Formula	Symmetry	Case	experiment	Functional	Remark	ω_max(Γ) [1/cm]
CoCu2	P-3m1	-	-	MACE-MPA-0 (machine-learned potential)	without LO-TO splitting	214
orthorhombic ordered Ge0.5Si0.5O2	Cmmm	+2.4% axial strain along [001] at fixed cross-section	-	MACE-MPA-0 (machine-learned potential)	without LO-TO splitting	835
MoCoSi	F-43m	-	-	optB88-vdW	without LO-TO splitting	315
Ba2SrTi3O9	Pmm2	-1% uniaxial strain along [010]	-	rigid-ion Morse (force field)	doubtful; without LO-TO splitting	706
trigonal GaBNAs	P3m1	-	-	MACE-MPA-0 (machine-learned potential)	without LO-TO splitting	591
hcp Al	P63/mmc	-2.4% biaxial strain in the (0001) plane, other dimensions held	-	MEAM (force field)	without LO-TO splitting	314
ordered Sn0.5Ge0.5O2	-	2D sheet, uniaxial strain of -1.6% parallel to the shortest primitive vector	-	PET-MAD-S 1.6 (machine-learned potential)	without LO-TO splitting	641
h-BN-type magnesia	-	at 12 GPa	MgO (rocksalt, Fm-3m) at ambient pressure: highest zone-centre phonon = 396.5 cm⁻¹ (single crystal, 295 K, infrared reflectance)	SevenNet-0 (machine-learned potential)	without LO-TO splitting	581
corundum-type indium(III) oxide	-	+2% isotropic strain within the (0001) plane	unstrained In2O3 (R-3c): highest zone-centre phonon = 590.3 cm⁻¹ (powder, room-temperature Raman scattering)	PET-OMAD-S (machine-learned potential)	without LO-TO splitting	561
GeSSe	-	2D sheet, biaxial strain ε∥ = -3%	-	LDA	without LO-TO splitting	385
tetragonal ZrAgZnC2	I-4m2	at 6 GPa	-	LDA	without LO-TO splitting	716
tetragonal GeSi5	I-4m2	-1.5% isotropic strain within the (001) plane	-	PBE	without LO-TO splitting	498
cubic Mg4PbSiO8	F-43m	-	-	optB88-vdW	without LO-TO splitting	712
orthorhombic Cu2FI	Pmc21	-	-	PBE	without LO-TO splitting	369
CuGaSi	P4/nmm	-	-	PET-MAD-S 1.6 (machine-learned potential)	without LO-TO splitting	317
trigonal NbCrC	P3m1	-	-	SevenNet-l3i5 (machine-learned potential)	without LO-TO splitting	560
IrRu3Si4	Pm	-	-	MACE-MPA-0 (machine-learned potential)	without LO-TO splitting	402
Ge2HfSnO6	P4/m	-	-	MACE-MPA-0 (machine-learned potential)	without LO-TO splitting	699
Al4Ga3N5As2	R3m	-	-	PET-OMat-S (machine-learned potential)	without LO-TO splitting	790
tetragonal Mn6IrNiN2	P4/mmm	-	-	PBE	without LO-TO splitting	724
tetragonal ZrOS	P4/nmm	+1% biaxial strain in the (001) plane	-	PBE	without LO-TO splitting	536
RuPt	R-3m	+1% biaxial strain in the (0001) plane	-	LDA	without LO-TO splitting	223
antifluorite disodium oxide	-	+2.4% isotropic strain within the (110) plane	-	PBE	without LO-TO splitting	270
rhombohedral molybdenum diselenide	R3m	constrained to the MoS2 lattice	MoSe2 (bilayer, P63/mmc): highest zone-centre phonon = 354 cm⁻¹ (few layers, 2 layers, 4 K, near-resonant Raman)	LDA	without LO-TO splitting	370
tetragonal ordered In0.25Ga0.5Al0.25As	P-4m2	-3.6% axial strain along [100] at fixed cross-section	-	PET-OMAD-S+D3(BJ) (machine-learned potential)	without LO-TO splitting	389
hexagonal NaSmNi4Si2	P-6m2	-	-	PET-OMat-S (machine-learned potential)	without LO-TO splitting	378
B2 AuZn	Pm-3m	at 4 GPa	-	PBEsol	without LO-TO splitting	155
TlGaPAs	Pmm2	-1.5% biaxial strain in the (001) plane	-	MACE-MPA-0 (machine-learned potential)	without LO-TO splitting	293
cubic Nb3Mo	Fm-3m	-	-	PBE	without LO-TO splitting	234
rhombohedral germanium monosulfide	R3m	-	-	PBE	without LO-TO splitting	207
tetragonal HfVN2	P4/mmm	-	-	PBEsol	without LO-TO splitting	577
sphalerite zinc(II) selenide	-	-3% isotropic strain within the (001) plane	unstrained ZnSe (zinc blende, F-43m): highest zone-centre phonon = 205 cm⁻¹ (powder, 300 K, Raman scattering)	PBEsol	without LO-TO splitting	223